Simulation summary

crystal & space group & system & theory & mean atomic volume [A^3/atom] & experimental value \\
\hline
rhombohedral LuSc$_2$Hf$_6$ & R3m & - & GGA-PBEsol & 22 & - \\
rhombohedral Tb$_2$RuAl$_3$ & R$\bar{3}$m & - & GGA-PBE & 19 & - \\
orthorhombic La$_2$SeS$_2$ & Pnma & - & HSE06 hybrid DFT & 26 & - \\
CsSrTaO4 & P212121 & - & r2SCAN meta-GGA & 19 & - \\
tetragonal Hf$_2$Ni$_2$Sn & P4/mbm & - & r2SCAN meta-GGA & 17 & - \\
rhombohedral AuCrSe$_2$ & R3m & - & r2SCAN+rVV10 & 21 & - \\
Sr2CuO2Br & R-3m & - & r2SCANh & 22 & volume = 22.21 Å³/atom (diffraction) \\
cubic Cs$_3$BiF$_6$ & Fm$\bar{3}$m & - & r2SCAN meta-GGA & 26 & - \\
hexagonal Li$_4$YCl$_5$ & P6$_3$/mmc & - & r2SCAN meta-GGA & 18 & - \\
orthorhombic Li$_2$CrH$_4$ & Imma & - & r2SCAN meta-GGA & 9 & - \\
NiMnWO6 & P-31c & - & GGA-PBE & 10 & - \\
rhombohedral La$_2$MgVO$_6$ & R$\bar{3}$ & - & r2SCAN+U & 12 & - \\
monoclinic Ca$_4$Be$_5$B$_2$N$_8$ & Cm & NSP calculation & GGA-PBE & 11 & - \\
RbLiCr2O4 & R-3m & - & r2SCAN+U & 11 & - \\
tetragonal Lu$_2$Sc$_3$Pd$_5$Bi$_5$ & I$\bar{4}$m2 & - & r2SCAN+rVV10 & 23 & - \\
tetragonal SrMoTeO$_6$ & P$\bar{4}$2$_1$m & - & r2SCAN meta-GGA & 15 & - \\